MnRhBi3 (Cmmm), (010) surface | r²SCAN | work function: 4.0 eV
BaAl₂Si₂ (P3̄m1), (101̄1) face | RPBE | adsorption energy of O by RPBE: -0.931 eV
GeSi31O64 (C2) | r²SCAN | density: 2.38 g/cm³ | energy above competing phases: 10 meV/atom | cohesive energy: 6.42 eV/atom
B1 neodymium monoselenide, (100) face | r²SCAN+rVV10 | surface energy: 0.7 J/m2
Ca₃Si₂O₆(OH)₂·2H₂O (Cc) | r²SCAN | electronic permittivity by r2SCAN: 2.70
pyrite-type iridium dioxide, (210) face | r²SCAN | work function: 5.7 eV
YZrSb (I4/mmm) | r²SCAN | bulk modulus: 80 GPa
ScTi₃N₄ (C2/m) | r²SCAN | formation energy: -2.0 eV/atom
Mn3Co4Al (Im-3m), (310) surface | r²SCAN | surface energy: 2.4 J/m2
K₃Bi₂I₆Br₃ (P3̄m1) | r²SCAN+rVV10 | net magnetic moment: 0.0 μB/atom
Y₅HfN₆ (C2/m) | r²SCAN | shear modulus: 140 GPa | Young's modulus: 335 GPa
Sr₅Nb₅O₁₇ (Pnnm) | r²SCAN | density: 5.26 g/cm³ | energy above competing phases: -2 meV/atom | cohesive energy: 6.50 eV/atom | states at Fermi level: 0.14 per eV per atom
MnP-type nickel monosilicide, (011) face | r²SCAN (remark: on (011), nearest to Si) | barrier to splitting adsorbed H2O in r2SCAN: 0.36 eV | transition-state energy for splitting H2O in r2SCAN: -0.127 eV
ordered Sn₀.₇₅Ge₀.₂₅ (P4̄m2) | r²SCAN+rVV10 | formation energy: 0.0 eV/atom
molybdenum phosphide (MoP) (P6̄m2), (202̄1) face | r²SCAN | surface energy: 2.3 J/m2
hexagonal LiZnSb (P63mc) | r²SCAN+rVV10 | net magnetic moment: 0.0 μB/atom
ordered ZnGe₀.₅Si₀.₅N₂ (P2₁) | HSE | calculated band gap: 4.2 eV
AgCdInS₃ (Cm), neutral V(Ag) defect, Ag-rich conditions | r²SCAN+rVV10 | formation energy: 0.9 eV
Ti₃V₅O₁₆ (Cm) | r²SCAN+U | volume: 11 Å³/atom
ZrSi₂O₆ (C2/c) | HSE | calculated least direct gap: 6.91 eV
bismuthinite (bismuth trisulfide) | r²SCAN+rVV10 | volume: 25 Å³/atom; vs observed: volume = 24.91 Å³/atom (diffraction)
Ni2TaGa (Fm-3m) | r²SCAN | volume: 13 Å³/atom; vs observed: volume = 13.05 Å³/atom (diffraction)
YSeS (Immm) | r²SCAN | volume: 24 Å³/atom
Sc4SiSe3 (I4/mmm) | r²SCAN+rVV10 (remark: 88% if the elements aren't told apart) | share of the equilibrium shape on its main form of face: 57 %
Ba₂₄CoMo₇O₄₈ (P1̄) | r²SCAN | bulk modulus: 94 GPa
Sr2As2O7 (C2/m) | HSE | calculated least direct gap: 5.61 eV
Sr₃CuGe₂ (Pnma) | r²SCAN+rVV10 | net magnetic moment: 0.0 μB/atom
SnVO₂ (R3̄m) | r²SCAN (remark: the magnetic order is undecided) | largest atomic moment: 1.50 μB | magnetisation: 0.00 T | size of the spin polarisation at Fermi level: 0.00 % | lead of parallel spins over the best other order: -2 meV per magnetic atom
CuAg (P4/nmm), Fᵢ defect | r²SCAN | binding energy of one added F atom: 1.25 eV | volume that one added F atom takes up: 17.3 Å³ | change of the cell's net moment with one F atom added: 0.00 μB
CaCuSn3 (Cmmm) | r²SCAN | net magnetic moment: 0.0 μB/atom
YPt₂Sn (P6₃/mmc), (112̄0) face | r²SCAN | work function: 4.1 eV
MnZr₈Ge₇O₃₂ (C2) | HSE (remark: the magnetic order is undecided) | largest atomic moment: 2.48 μB | magnetisation: 0.07 T